Calculated properties

- GaAlO3 (R32): r²SCAN calculated bandgap 4.47 eV; vs lab value: GaAlO3 (alloy, R-3c): band gap 6.45 eV (film, XPS energy-loss onset)
- monoclinic Bi<sub>2</sub>TeSe<sub>2</sub> (C2/m), ultrathin sheet, 2L: HSE06 calculated bandgap 0.86 eV; vs lab value: bulk Bi2TeSe2 (alloy, R-3m): band gap 0.25 eV (ARPES at 10-80 K)
- hexagonal close-packed Ru (0001) surface, thickness t = 6.4 Å: PBE calculated bandgap 0.00 eV; vs lab value: bulk Ru (P63/mmc): band gap 0 eV (a metal, no gap)
- GaNbO4 (I-4m2): HSE06@PBE calculated bandgap 3.81 eV
- B3BiAsSb (P3m1): HSE06 calculated bandgap 1.06 eV
- orthorhombic RbKCu<sub>2</sub>O<sub>4</sub> (010) surface (Amm2), thickness t = 4.7 Å: PBEsol (remark: doubtful) calculated bandgap 1.01 eV
- CsCl-type HfRu (110) surface, thickness t = 4.5 Å: PBE calculated bandgap 0.00 eV
- Au4Ag (C2/m), (001) surface, 12.3 Å film: PBE+D3 calculated bandgap 0.00 eV